First-principles data

Formula & Space group & System & Functional & Remark & Result & experiment \\
\hline
Hf1 Rh5 & Cmmm & - & PBEsol & - & Debye temperature from elastic constants 432.3 K & - \\
Ba2LuRuO6 & Fm-3m & started as R-3 & r2SCAN & not the ground state & ΔH$_f$ -2.8 eV per atom & - \\
Na2SeS & P63mc & -1.6% biaxial strain in the (10-10) plane & PBEsol & - & mean atomic volume 23 Å³ per atom & - \\
Cd4 Se5 Sn1 & I$\bar{4}$ & using the Cd$_4$ZnSe$_5$ cell parameters & PBEsol & - & CBM effective mass 0.48 mₑ & - \\
Mo3 Ti1 & Fm$\bar{3}$m & +2% isotropic strain within the (111) plane & LDA & - & mean density of states in a window of roughly ±0.2 eV centred on E$_F$ 0.822 states/eV per atom; ⟨v$_F$⟩ 5.476 10⁵ m/s & - \\
MgBeZn4S6 & Cm & -2% uniaxial strain along [100] & PBEsol & - & CBM effective mass 0.22 mₑ & - \\
perovskite KTaO$_3$ & - & - & LDA & - & G$_H$ 133.8 GPa; polycrystalline Young's modulus (Hill) 333.4 GPa; elastic modulus C$_{11}$ 491.1 GPa; elastic modulus C$_{12}$ 82.11 GPa; elastic modulus C$_{44}$ 100.1 GPa & shear modulus = 124 GPa, Young's modulus = 316 GPa, C11 = 393.6 GPa, C12 = 102.7 GPa (cubic perovskite, single crystal, Brillouin scattering), C44 = 109 GPa (cubic, single crystal, 298 K) \\
Cd4 O5 Sn1 & I4 & - & r2SCAN & - & ΔH$_f$ -1.2 eV per atom & - \\
Pb5 Se6 Zn1 & C2/m & uniaxial strain ε = +1% along [001] & r2SCAN & - & d$_{max}$ from Zn to its first coordination shell 2.447 Å; mean strain normal to the load axis -0.281 % & - \\
C4 F2 In1 Se2 & P$\bar{1}$ & - & r2SCAN+rVV10 & doubtful: it includes the strain energy of another functional's geometry & ΔH$_f$ -0.3 eV per atom & - \\
Ba1 O3 Sr3 & Imm2 & +1% isotropic strain within the (001) plane & PBEsol & doubtful: the gap is so narrow that the bands may be inverted & directional harmonic mean hole mass ⟨1/m$_h$*⟩⁻¹ 0.449 mₑ & - \\
Li1 Nb1 Ru2 & Fm$\bar{3}$m & - & PET-OMat-S (machine-learned potential) & - & G$_H$ 56.45 GPa; polycrystalline Young's modulus (Hill) 153.4 GPa; elastic modulus C$_{11}$ 247.2 GPa; elastic modulus C$_{12}$ 148.5 GPa; elastic modulus C$_{44}$ 61.76 GPa; ν (Hill average) 0.359 & - \\